Calculations on YZn2Sn2 (Cmcm) with LDA (remark: doubtful: it includes the strain energy of another functional's geometry) yield a heat of formation of -0.40 eV per atom.
Calculations on Bi3SbSeTe5 (Pm) with rev-vdW-DF2 yield a heat of formation of -0.23 eV per atom.
Calculations on CdSr₂O₃ (P3̄m1) with HSE06 yield a heat of formation of -2.17 eV per atom.
Calculations on CoRuNb (P6₃/mmc) with MACE-MPA-0 (machine-learned potential) yield a heat of formation of -0.24 eV per atom.
Calculations on Ba₂SiSe₅ (Cm) with r²SCAN yield a heat of formation of -1.41 eV per atom.
With HSE06, we obtain for LaSc5Al4 (P4/mmm) (remark: doubtful: it includes the strain energy of another functional's geometry) a heat of formation of -0.39 eV per atom.
Calculations on ordered Sn₀.₅Ge₀.₅S₁.₅Se₀.₂₅Te₀.₂₅ (Cm) with PET-OMat-S (machine-learned potential) yield a heat of formation of -0.22 eV per atom.
With r²SCAN, we obtain for Al₂ScYN₄ (R3m) a heat of formation of -1.55 eV per atom.
Calculations on AuAgPt₈ (P2/m) with WC yield a heat of formation of 0.01 eV per atom.
Calculations on ZnIr₃V₂ (P4/mmm) with HSE06 (remark: doubtful: it includes the strain energy of another functional's geometry) yield a heat of formation of -0.53 eV per atom.
With WC, we obtain for PdK₂H₆ (Fm3̄m) a heat of formation of -0.28 eV per atom.
Calculations on Pt₁₂V₃Ta (Fmm2) with PBEsol yield a heat of formation of -0.53 eV per atom.
Calculations on TaZr₄C₄ (I4/m) with r²SCAN yield a heat of formation of -0.92 eV per atom.
With HSE06, we obtain for InSrBF₆ (P1) (remark: doubtful: it includes the strain energy of another functional's geometry) a heat of formation of -3.05 eV per atom.
With WC, we obtain for GaKPo₂ (I4/mcm) (remark: doubtful: it includes the strain energy of another functional's geometry) a heat of formation of -0.51 eV per atom.
Calculations on magnesium diiodide (MgI₂) (P3m1) with rVV10 yield a heat of formation of -1.40 eV per atom. Measurements on MgI2 (P-3m1) find a formation enthalpy of -364.1 kJ/mol (quoted from a thermochemical compilation).
Calculations on Ir₃Ca₅S₁₂ (P6̄2m) with vdW-DF-cx (remark: doubtful: it includes the strain energy of another functional's geometry) yield a heat of formation of -1.33 eV per atom.
Calculations on MgBa₂O₃ (C2/c) with HSE06 yield a heat of formation of -2.61 eV per atom.
Calculations on InCo₂Nb₂ (P4/mbm) with r²SCAN+rVV10 yield a heat of formation of -0.08 eV per atom.
With PBEsol, we obtain for Fe₃Co₂Mn (P3̄m1) a heat of formation of 0.06 eV per atom.
Calculations on ordered Rb₀.₅K₁.₅TeBr₄I₂ (Pm) with r²SCAN yield a heat of formation of -1.20 eV per atom.
With r²SCAN, we obtain for K2SrZn2S4 (C2/m) a heat of formation of -1.46 eV per atom.
Calculations on Al₈Mo₂Nb (C2/m) with r²SCAN+D3(BJ)-ATM+SOC (remark: doubtful: it includes the strain energy of another functional's geometry) yield a heat of formation of -0.38 eV per atom.
With OFR2, we obtain for CaCuAs (P-62m) (remark: doubtful: it includes the strain energy of another functional's geometry) a heat of formation of -0.78 eV per atom.